Calculated properties

Q: What does LAK give for rhombohedral thallium arsenic selenide (R3m)?
A: The ΔE$_{f}$ is -0.44 eV/atom.

Task: estimate the GGA-PBEsol result for Zr5Pb3 (P63/mcm).
Answer: ΔE$_{f}$ -0.33 eV/atom
Measurements on Zr5Pb3 (P63/mcm) find a formation enthalpy of -404 kJ/mol (give or take 0.032, by direct synthesis calorimetry).

Q: What does r²SCAN0 give for monoclinic gallium chloride (C2/m)?
A: The calculated E$_{g}$^dir is 6.93 eV.

Task: estimate the r²SCAN+D4 result for cubic BaTiO3 (Pm-3m).
Answer: C$_{33}$ 321 GPa, C$_{44}$ 134 GPa and C$_{66}$ 134 GPa
When it is measured, the C44 is 108 GPa (cubic, single crystal, paraelectric phase).

Task: estimate the BEEF-vdW result for β-manganese monoboride.
Answer: ΔE$_{f}$ -0.51 eV/atom
Measurements on MnB (Pnma) find a formation enthalpy of -75.3 kJ/mol (orthorhombic, 298.15 K).

Task: estimate the B3LYP result for hexagonal caesium manganese bromide (P6$_{3}$/mmc).
Answer: calculated E$_{g}$^dir 4.93 eV

Task: estimate the HSE result for rock-salt NaCl (Fm-3m).
Answer: isotropic shear modulus 15.3 GPa, polycrystalline Young's modulus E 38.1 GPa, polycrystalline Poisson's ratio ν 0.246, C$_{11}$ 50.7 GPa, C$_{12}$ 12.1 GPa and C$_{13}$ 12.1 GPa
In the lab, it shows a shear modulus of 14.8 GPa (treated as isotropic solid), a Young's modulus of 39.98 GPa (single crystal), a Poisson's ratio of 0.252 (rock salt, 297 K, Hill average from single-crystal constants, resonance), a C11 of 48.7 GPa (halite, single crystal) and a C12 of 12.4 GPa (cubic, single crystal).

Q: What does B3LYP give for cubic indium sesquioxide?
A: The ΔE$_{f}$ is -1.68 eV/atom.
Experimentally, it has a formation enthalpy of -925.79 kJ/mol (cubic, 298.15 K).

Task: estimate the BLYP result for α-titanium.
Answer: lattice parameter a 2.962 Å and c 4.682 Å
In the lab, it shows a = 2.95, c = 4.684 Å (hcp, 298 K, average of several determinations).

Task: estimate the r²SCAN+rVV10 result for Ba3NiTa2O9 (P-3m1).
Answer: cohesive energy E$_{coh}$ 6.72 eV/atom

Q: What does HSE06+D3 give for orthorhombic Au3 Ho1 (Pmmn)?
A: The ΔE$_{f}$ is -0.76 eV/atom.

Task: estimate the LAK result for CaSiN2 (Pbca).
Answer: mean atomic volume 12.2 A^3/atom
In experiments on it, the volume is 12.11 Å³/atom (150 K, diffraction).

Q: What does BLYP give for stephanite (Ag$_{5}$SbS$_{4}$) (remark: it relaxed far from the starting structure)?
A: The mean atomic volume is 26.4 A^3/atom.
Experimentally, it has a volume of 20.87 Å³/atom (diffraction).

Q: What does LAK give for livingstonite HgSb$_{4}$S$_{8}$?
A: The ΔE$_{f}$ is -0.27 eV/atom.

Task: estimate the r²SCAN+rVV10 result for yellow-phase caesium lead iodide.
Answer: mean atomic volume 44.4 A^3/atom
Experiment gives CsPbI3 (Pnma) a volume of 44.39 Å³/atom (293 K, diffraction).

Q: What does DFT-LDA give for zinc-blende gallium(III) antimonide (remark: without LO-TO splitting)?
A: The highest optical phonon frequency at Γ is 225 1/cm.
Experimentally, it has a highest zone-centre phonon of 225.6 cm⁻¹ (zinc blende, Raman scattering).

Task: estimate the r²SCAN+D3 result for orthorhombic Ga1 Y1 (Cmcm).
Answer: mean atomic volume 23.5 A^3/atom
As measured, Ga1 Y1 (Cmcm) has a volume of 23.79 Å³/atom (diffraction).

Task: estimate the r²SCAN+D3 result for tetragonal zirconium orthogermanate (I4$_{1}$/a).
Answer: lattice parameter a 4.863 Å and c 10.557 Å
Experimentally, it has a = 4.866, c = 10.55 Å (X-ray diffraction).

Task: estimate the r²SCAN+D4 result for CsCl-type RhGa.
Answer: mean atomic volume 13.4 A^3/atom
Experimentally, RhGa (Pm-3m) has a volume of 13.55 Å³/atom (diffraction).

Task: estimate the optB88-vdW result for cubic perovskite strontium metagermanate.
Answer: lattice parameter a 3.839 Å

Q: What does r²SCAN+rVV10 give for δ′-LiAl$_{3}$?
A: The cohesive energy E$_{coh}$ is 3.29 eV/atom.

Task: estimate the GGA-PBE result for β-ruthenium tetraphosphide (P$\bar{1}$).
Answer: lattice parameter a 4.745 Å, angle β between lattice vectors a and c 90.36 deg and unit-cell parameter γ 100.44 deg
Experiment gives it a = 4.713 Å (diffraction, on the paper's own axes).

Q: What does HSEsol give for Cr3Si-type trimolybdenum silicide?
A: The C$_{33}$ is 556 GPa, the C$_{44}$ is 135 GPa and the C$_{66}$ is 135 GPa.
In experiments on it, the C44 is 130 GPa (single crystal, nanoindentation).

Q: What does GGA-PBE give for cotunnite-type tin dichloride?
A: The lattice parameter a is 8.134 Å, the lattice constant b is 4.293 Å and the c is 10.602 Å.
Experimentally, SnCl2 (Pnma) has a = 7.793, b = 4.43, c = 9.207 Å (diffraction, on the paper's own axes).

Task: estimate the RPBE result for orthorhombic RTP (Pna2$_{1}$).
Answer: mean atomic volume 15.0 A^3/atom
As measured, RbTiO(PO4) (Pna21) has a volume of 14.00 Å³/atom (diffraction).

Q: What does revPBE+D3 give for trippkeite copper(II) metaarsenite?
A: The bulk modulus B is 36 GPa.

Task: estimate the r²SCAN result for cubic yttrium hexaboride (Pm$\bar{3}$m).
Answer: lattice parameter a 4.089 Å
In the lab, it shows a = 4.08 Å (CaB6 type).

Task: estimate the GGA-PBE result for tetragonal Au2 Y1 (I4/mmm).
Answer: ΔE$_{f}$ -0.88 eV/atom
In experiments on Au2 Y1 (I4/mmm), the formation enthalpy is -253.8 kJ/mol, or -0.8768 eV/atom (high-temperature direct synthesis calorimetry).

Q: What does optB88-vdW give for lillianite Pb$_{3}$Bi$_{2}$S$_{6}$?
A: The C$_{33}$ is 88.9 GPa, the C$_{44}$ is 0.9 GPa and the C$_{66}$ is 36.9 GPa.

Q: What does revPBE give for CaGeO3 perovskite (Pnma)?
A: The calculated E$_{g}$^dir is 1.99 eV.

Q: What does r²SCAN give for cubic nickel(II) chromite (Fd$\bar{3}$m)?
A: The isotropic shear modulus is 61.9 GPa, the polycrystalline Young's modulus E is 168 GPa and the polycrystalline Poisson's ratio ν is 0.354.

Task: estimate the BEEF-vdW result for cubic boron monoarsenide (F$\bar{4}$3m).
Answer: ΔE$_{f}$ 0.00 eV/atom